DFT-r2SCAN gives CaEuNH in R-3m (remark: the magnetic order is undecided) a max. atomic moment of 6.60 Bohr magnetons, a net magnetization of 1.24 T and a FM stabilisation energy against the most favourable competing order of 0.0 meV per magnetic atom.
DFT-r2SCAN gives elpasolite Rb2NaYF6 a volume of 17.1 Å³ per atom. Experimentally, Rb2NaYF6 (Fm-3m) has a volume of 17.59 Å³/atom (diffraction).
r²SCANh gives the sodium zinc chloride Na2ZnCl4 in I-4 a heat of formation of -1.75 eV per atom.
r²SCAN+rVV10 predicts that Mn5As2Te2 in P-3m1 has a heat of formation of -0.47 eV per atom.
DFT-r2SCAN predicts that KScF4 in Cmcm has a net spin moment of 0.00 μ_B/atom.
r²SCAN+U (U by linear response) predicts that MoCl3 in P-31c (element: Mo) has a r²SCAN+U bandgap Eg (U from r²SCAN linear response, no V) of 4.15 eV.
DFT-PBE predicts that Bi2O3 in C2/c has a calculated smallest direct gap of 2.14 eV. Measurements on Bi2O3 (β, tetragonal, P-421c) find a band gap of 2.58 eV.
DFT-r2SCAN predicts that Sc5N3S3 in Cm has a heat of formation of -2.04 eV per atom.
r²SCAN+rVV10 predicts that the rubidium copper hafnium telluride RbCuHfTe3 in P2_1/m has a B0 of 25 GPa.
DFT-r2SCAN gives the Sc-Ta-Os-Pt compound Sc5Ta5Os6Pt2 in P4mm a volume of 16.6 Å³ per atom.
DFT-r2SCAN gives the K-Hg-In compound KHgIn in Pnma a theoretical density of 6.39 g/cc, a formation energy ΔEcp relative to the most competing phases of 12 meV per atom, an E_coh of 1.50 eV per atom and a D(EF) of 0.29 per eV per atom.
DFT-r2SCAN predicts that the calcium iridium oxide CaIrO3 in Cmcm has a theoretical density of 8.24 g/cc, a formation energy ΔEcp relative to the most competing phases of -2 meV per atom, an E_coh of 5.45 eV per atom and a D(EF) of 0.24 per eV per atom.
DFT-r2SCAN predicts that the lutetium iridium boride LuIr3B2 in P6/mmm has a theoretical density of 16.25 g/cc, a formation energy ΔEcp relative to the most competing phases of -44 meV per atom, an E_coh of 7.08 eV per atom and a D(EF) of 0.30 per eV per atom.
DFT-r2SCAN predicts that the La-Co compound La2Co3 in Cmce has a theoretical density of 7.56 g/cc, an E_coh of 4.43 eV per atom and a D(EF) of 0.69 per eV per atom.
an optimally tuned hybrid with spin-orbit coupling gives cubic perovskite RbMgF3 in Pm-3m a calculated VBM–CBM gap of 13.07 eV.
DFT-r2SCAN gives Si(BO3)Cl in P-1 a theoretical density of 1.94 g/cc, a formation energy ΔEcp relative to the most competing phases of 26 meV per atom and an E_coh of 5.88 eV per atom.